DFT results

SOGGA predicts that InAgSc (#38) has an atomic volume of 20.0 Å³/atom. PET-OMat-S (machine-learned potential) gives CuYOS (#129) a stiffness matrix element C44 of 26.71 GPa, a ν$_H$ of 0.314, a speed of sound (longitudinal, polycrystalline) of 5.144 km s⁻¹, a transverse sound velocity v$_t$ of the polycrystalline aggregate of 2.678 km s⁻¹ and an elastic Debye temperature θ$_D$ of 359.7 K. HSE06 gives GaAg$_2$Sc (#123) a density of electronic states g(E) within roughly 0.2 eV on either side of the Fermi level of 0.341 states/eV per atom and an average electron speed at the Fermi level of 6.224 10⁵ m/s. MS1 predicts that TaFePtPd (I-4m2) (+2% biaxial strain in the (001) plane) has a total magnetic moment per atom of 0.49 μB per atom. LAK gives Al$_2$PdIr$_2$FeTi$_2$ (#115) (+2% biaxial strain in the (001) plane) a total magnetic moment per atom of 0.09 μB per atom. HSE06+D3 gives Ga$_2$TeS (#186) (at 3 GPa) a calculated VBM–CBM gap of 1.26 eV. r2SCAN gives MgTe (#136) a lowest Γ-point phonon frequency excluding acoustic modes (imaginary reported as negative) of 15.15 1/cm, an average high-frequency dielectric constant of 4.745, a long-wavelength refractive index n$_∞$ averaged over polarisation directions of 2.178 and a birefringence n$_∥$ − n$_⊥$ relative to the optic axis of -0.002. PBEsol gives trigonal BaSi$_2$ (-0.8% uniaxial strain along [11-20]) an electrical resistivity at 300 K of 26.7 uOhm cm. PBEsol gives KRbNaInF6 (F-43m) (remark: doubtful: the cell and its end members may not have kept one structure) an enthalpy of mixing ΔH$_{mix}$ from the Fm$\bar{3}$m end members Rb$_2$NaInF$_6$ and K$_2$NaInF$_6$ of 0.634 meV/atom. r2SCAN predicts that CuAu-ordered InCuS$_2$ has a lattice parameter a of 3.932 Å, a c lattice constant of 5.489 Å, a D$_{calc}$ of 4.745 g/cm^3 and a mean nearest-neighbour (NN) spacing of 2.357 Å. In the lab, it shows a = 3.932, c = 5.498 Å (single crystal, single-crystal X-ray diffraction). In the lab, InCuS2 (chalcopyrite, I-42d) shows a density of 4.75 g/cm³. r2SCAN predicts that half-Heusler SnPtZr (+3% uniaxial strain along [001], other dimensions held) has a lowest Γ-point phonon frequency excluding acoustic modes (imaginary reported as negative) of 153.2 1/cm. PBEsol gives GaAl$_2$Ag$_3$Au$_3$Y$_3$ (#44) a lattice parameter a of 4.748 Å, a b lattice parameter of 14.28 Å, a c lattice constant of 6.752 Å, a D$_{calc}$ of 9.469 g/cm^3, a mean nearest-neighbour (NN) spacing of 2.849 Å and a minimum first-shell distance around Ag of 2.837 Å. SevenNet-0 (machine-learned potential) predicts that Ti5NbCN5 (P3m1) has a lowest Γ-point phonon frequency excluding acoustic modes (imaginary reported as negative) of 92.59 1/cm. HSE06 gives CrZr$_4$ (#166) a density of electronic states g(E) within roughly 0.2 eV on either side of the Fermi level of 0.608 states/eV per atom, a VRH shear modulus G of 48.83 GPa, a Young's modulus (Voigt–Reuss–Hill average) of 127.5 GPa, a stiffness matrix element C11 of 170.3 GPa, a stiffness matrix element C12 of 72.99 GPa and a stiffness matrix element C13 of 73.73 GPa. PBEsol+DMFT gives V$_3$Se$_2$ (#139) (on the lattice of V3S2) a maximum PM-phase persistent d-shell moment of 0.188 μ_B, an instantaneous d-shell moment (maximum over sites) of 1.863 μ_B and an effective mass enhancement of 1.253. HSEsol predicts that Ni$_2$CoBa$_6$Ge$_3$ (#8) (remark: doubtful) has an atomic volume of 36.2 Å³/atom. r2SCAN predicts that Sc$_2$SbS (#166) has a lowest Γ-point phonon frequency excluding acoustic modes (imaginary reported as negative) of 169.4 1/cm, a phonon-limited basal-plane resistivity at 300 K of 34.61 uOhm cm, a phonon contribution to the c-axis resistivity at 300 K of 60.01 uOhm cm, a total EPC strength λ of 0.460 and an electron mean free path λ (300 K) of 4.484 nm. PET-MAD-S 1.6 (machine-learned potential) predicts that Al$_3$InP$_2$Sb$_2$ (#8) has a transverse sound velocity v$_t$ of the polycrystalline aggregate of 2.787 km s⁻¹ and an elastic Debye temperature θ$_D$ of 312.1 K. r2SCAN predicts that ScGa5N6 (P-4m2) (on the lattice of ScAl5N6) has a mean nearest-neighbour (NN) spacing of 1.919 Å and an avg. NN distance at the Ga site (4 neighbors) of 1.910 Å. optPBE-vdW predicts that TaPd2 (Immm) (+2.4% biaxial strain in the (001) plane) (remark: doubtful: the average over energy may be far from the value at the Fermi level itself, and can even change the other way) has a density of electronic states g(E) within roughly 0.2 eV on either side of the Fermi level of 0.635 states/eV per atom. HSE12s predicts that Pb3Si3Ge2 (Pmm2) has a density of electronic states g(E) within roughly 0.4 eV on either side of the Fermi level of 0.177 states/eV per atom, a highest Γ-point phonon frequency of the simulation cell of 367.6 1/cm and an enthalpy of mixing ΔH$_{mix}$ from the Pmm2 end members Pb$_3$Ge$_5$ and Pb$_3$Si$_5$ of 17.71 meV/atom. HSE06 gives SnCu$_3$ (#194) (+2.25% shear strain between [1-100] and [11-20]) (remark: without LO-TO splitting) an ω$_{max}$(Γ) of 204 1/cm. r2SCAN predicts that Pt$_6$TiHf$_2$Sr$_3$ (#65) has an average bond length from Ti to its 8 closest atoms of 2.730 Å. r2SCAN gives Nb$_4$Ta$_3$ (#139) (-2.4% biaxial strain in the (001) plane) a density of electronic states g(E) within roughly 0.2 eV on either side of the Fermi level of 1.376 states/eV per atom, a strain-induced change in total energy of 15.19 meV/atom and an average in-plane normal stress (+ tensile, − compressive) of -6.230 GPa. SCAN+rVV10 gives PtTaSe$_3$Te (#8) (remark: doubtful: the average over energy may be far from the value at the Fermi level itself, and can even change the other way) a density of electronic states g(E) within roughly 0.2 eV on either side of the Fermi level of 0.533 states/eV per atom. SevenNet-l3i5 (machine-learned potential) predicts that Ag$_4$LiH$_5$ (#87) has a bulk modulus of 73 GPa. LDA gives B$_4$P$_3$Sb (#156) a lowest Γ-point phonon frequency excluding acoustic modes (imaginary reported as negative) of 109.4 1/cm. WC predicts that VB2 (R-3m) (on the lattice of WB2) has a density of electronic states g(E) within roughly 0.2 eV on either side of the Fermi level of 0.564 states/eV per atom and an average electron speed at the Fermi level of 3.869 10⁵ m/s. PBEsol predicts that Zn$_2$Cd$_2$SSe$_3$ (#38) (remark: doubtful) has a static dielectric constant ε$_0$ of 10.7. r2SCAN gives Sr$_4$Ca (#166) (on the lattice of BaSr4) a density of electronic states g(E) within roughly 0.2 eV on either side of the Fermi level of 1.597 states/eV per atom, a direction-averaged Drude plasma frequency of 2.838 eV, an in-plane Drude plasma frequency of 2.851 eV, a Drude ħω_p (c-axis component) of 2.811 eV, a direction-averaged resistivity scaling figure of merit (ρ$_{0λ}$) of 18.21 10⁻¹⁶ Ω m² and a basal-plane ρλ of 18.44 10⁻¹⁶ Ω m². r2SCAN-L predicts that VPtS2Se2 (P3m1) has a total magnetic moment per atom of 0.18 μB per atom. r2SCAN gives BaPb2Br5Cl (Cm) an avg. NN distance at the Ba site (6 neighbors) of 3.217 Å.